Calculated properties

compound, symmetry, case, measured, theory, remark, result
ordered Ta0.5Nb0.5W4Mo, P-1, -, -, r2SCAN+SOC, -, density of states within about 0.4 eV of the Fermi energy 0.372 states/eV per atom
Rh2CdGa3, Fmmm, -, -, PET-MAD-S 1.6 (machine-learned potential), without LO-TO splitting, highest Γ-point phonon frequency 291 cm^-1
TiPtSi, P63mc, -, -, PBEsol, -, volume 15.0 Å³ per atom
ordered LuTa0.5Nb0.5O4, P2, -, -, WC, -, m_h* (harmonic average over directions) 1.756 m₀
Cs4AuCuAs2, C2/m, +1.5% uniaxial strain along [100], -, PBEsol, without LO-TO splitting, highest Γ-point phonon frequency 265 cm^-1
chalcopyrite copper aluminum sulfide, -, -, -, HSE06, -, lowest ω_opt(Γ) (< 0 if imaginary) 79.23 cm^-1
Ti3MoC2As2, P3m1, -, -, PET-OMat-S (machine-learned potential), -, volume 13.3 Å³ per atom
Hf2N2S, P6_3/mmc, -, -, TASK, -, m_e* 0.43 m₀
galena (PbS), Fm-3m, +3% shear strain between [110] and [001], -, rev-vdW-DF2, -, lowest ω_opt(Γ) (< 0 if imaginary) 36.33 cm^-1
HgZn4S5, I-4, -, -, PBEsol, without LO-TO splitting, highest Γ-point phonon frequency 327 cm^-1
ordered Mg0.5Zn0.5In2O4, F-43m, -, -, PET-OMAD-S (machine-learned potential), -, lowest ω_opt(Γ) (< 0 if imaginary) 76.18 cm^-1; direction-averaged lattice contribution to the thermal conductivity at 300 K 15.90 W/m-K; average lattice thermal conductivity of the isotopically pure crystal at 300 K 16.04 W/m-K
BaAg2GeSSe3, P1, uniaxial strain ∥ [100]: -1%, -, HSE06, without LO-TO splitting, highest Γ-point phonon frequency 384 cm^-1
MgAgAs-type TiPtGe, -, -, -, r2SCAN, -, Voigt–Reuss–Hill shear modulus 67.46 GPa; Young's modulus E in the Hill approximation 178.5 GPa; C11 227.6 GPa; C12 138.2 GPa; C44 88.96 GPa; Voigt-Reuss-Hill Poisson ratio ν_VRH 0.323
K3Na3SbAs2H3, R3, -, -, r2SCAN, -, formation energy per atom -0.42 eV per atom
tetragonal silicon disulfide, -, +1.6% biaxial (100) strain at constant perpendicular cell length, -, HSE06+BSE, -, refractive index at 589 nm including excitonic effects 2.483
AcGaF6, R-3m, -, -, PBEsol, -, lowest ω_opt(Γ) (< 0 if imaginary) -50.94 cm^-1; average ε_∞ 2.684; directionally averaged long-wavelength refractive index 1.638; linear birefringence (e-ray index minus o-ray index) 0.030
LaYRh2, Pm, -, -, BLYP, -, density of states within about 0.4 eV of the Fermi energy 0.483 states/eV per atom
NbSi2, Cmcm, -, NbSi2 (P6222): volume 14.60 Å³/atom (diffraction), AM05, -, volume 14.7 Å³ per atom
La3Zn2Al, P4/mmm, -, -, PBEsol, -, density of states within about 0.2 eV of the Fermi energy 0.996 states/eV per atom; Voigt–Reuss–Hill shear modulus 26.12 GPa; Young's modulus E in the Hill approximation 67.15 GPa; C11 70.95 GPa; C12 40.06 GPa; C13 44.23 GPa
NaSrSeCl, R3m, -, -, PET-OMat-S (machine-learned potential), -, C44 2.24 GPa; Voigt-Reuss-Hill Poisson ratio ν_VRH 0.383; longitudinal sound speed in the polycrystalline material 2.924 km/s; transverse wave speed c_T in a polycrystalline solid 1.272 km/s; Debye temperature from elastic constants 138.9 K
ordered Hf0.5Ti0.5Nb4, Cmmm, under biaxial strain of +1.5% in the (010) plane, -, PBEsol, without LO-TO splitting, highest Γ-point phonon frequency 221 cm^-1
KRbCaZn2Se4, Cm, -, -, optB88-vdW, doubtful: it includes the strain energy of another functional's geometry, formation energy per atom -1.25 eV per atom
Li2LuAlO4, I-42m, -, -, PET-OMAD-S (machine-learned potential), doubtful: it relaxed to a cell whose proportions differ from the given one's by over 8%, volume 10.6 Å³ per atom
Sc2Te, I4/mmm, +3% biaxial strain in the (001) plane, -, PBEsol, -, density of states within about 0.2 eV of the Fermi energy 1.077 states/eV per atom; strain-induced change in total energy 14.75 meV/atom; average in-plane stress (tensile positive) 3.306 GPa